## MnCoNi2B4 (#6)
PET-OMat-S (machine-learned potential) results
bulk modulus K: 260 GPa

## Y3Co2Si3 (C2/m)
MACE-MPA-0 (machine-learned potential) results
bulk modulus K: 83 GPa

## TiNbSb (I4mm)
r²SCAN results
bulk modulus K: 146 GPa

## RbIn3I4 (#65)
HSE results
bulk modulus K: 13 GPa

## ZrNiCuIn (F-43m)
PET-OMat-S (machine-learned potential) results
bulk modulus K: 126 GPa

## NbC (#194)
HISS results
bulk modulus K: 346 GPa
experimental value: NbC (Fm-3m): bulk modulus 296 GPa

## Ta2Pb (I4/mmm)
r²SCAN results
bulk modulus K: 158 GPa

## AuSn2Bi (#123)
PET-OMat-S (machine-learned potential) results
bulk modulus K: 55 GPa

## BaFeRhO6 (#149)
r²SCAN results
remark: doubtful
bulk modulus K: 105 GPa

## ordered In0.5Ga0.5BP2 (#1)
PET-OMat-S (machine-learned potential) results
bulk modulus K: 99 GPa

## MgTiO3 perovskite (#62)
rigid-ion Morse (force field) results
bulk modulus K: 186 GPa
experimental value: MgTiO3 (R-3): bulk modulus 161 GPa (single crystal, high-pressure single-crystal X-ray diffraction)

## Sn3Si3C8 (R3m)
MACE-MPA-0 (machine-learned potential) results
bulk modulus K: 172 GPa

## Ca3Ag4In2 (#12)
SevenNet-l3i5 (machine-learned potential) results
bulk modulus K: 45 GPa

## Ni2AuCuIn8 (#89)
GGA-PBEsol results
bulk modulus K: 87 GPa

## Ta3CrW2C3 (#156), in the Ta3NbW2C3 lattice
MACE-MPA-0 (machine-learned potential) results
bulk modulus K: 204 GPa

## Fe4Al3Ge (#123)
GGA-PBEsol results
bulk modulus K: 199 GPa

## YSc4N5 (I4/m)
GGA-PBEsol results
bulk modulus K: 200 GPa

## ZnCN2 (#194)
r²SCAN results
bulk modulus K: 125 GPa

## V5CrRu4 (#123)
r²SCAN results
bulk modulus K: 267 GPa

## LuAsO3 (#160)
HSE results
bulk modulus K: 81 GPa

## Hg2RhAl3 (R-3m), at 10 GPa
GGA-PBEsol results
bulk modulus K: 149 GPa

## GaB3P2Sb2 (#38)
GGA-PBEsol results
bulk modulus K: 103 GPa

## Al6N5Sb (#146)
GGA-PBEsol results
bulk modulus K: 144 GPa

## Rb2PdF3Cl (#38)
GGA-PBEsol results
bulk modulus K: 19 GPa

## KVS2O8 (#12)
PET-OMat-S (machine-learned potential) results
bulk modulus K: 33 GPa

## UGeO4 (#141)
SevenNet-l3i5 (machine-learned potential) results
bulk modulus K: 149 GPa

## Mg3HgTeSe3 (Imm2)
PET-OMat-S (machine-learned potential) results
bulk modulus K: 41 GPa

## CrCo2B4 (#71)
PET-OMat-S (machine-learned potential) results
bulk modulus K: 305 GPa

## MoFeIrPb (R3m)
PET-OMat-S (machine-learned potential) results
bulk modulus K: 171 GPa

## AlGaS2Te (P43)
GGA-PBEsol results
bulk modulus K: 28 GPa

## Ca4RhGa3 (#25)
PET-MAD-S 1.6 (machine-learned potential) results
bulk modulus K: 39 GPa

## YFeC2 (#38)
GGA-PBEsol results
bulk modulus K: 177 GPa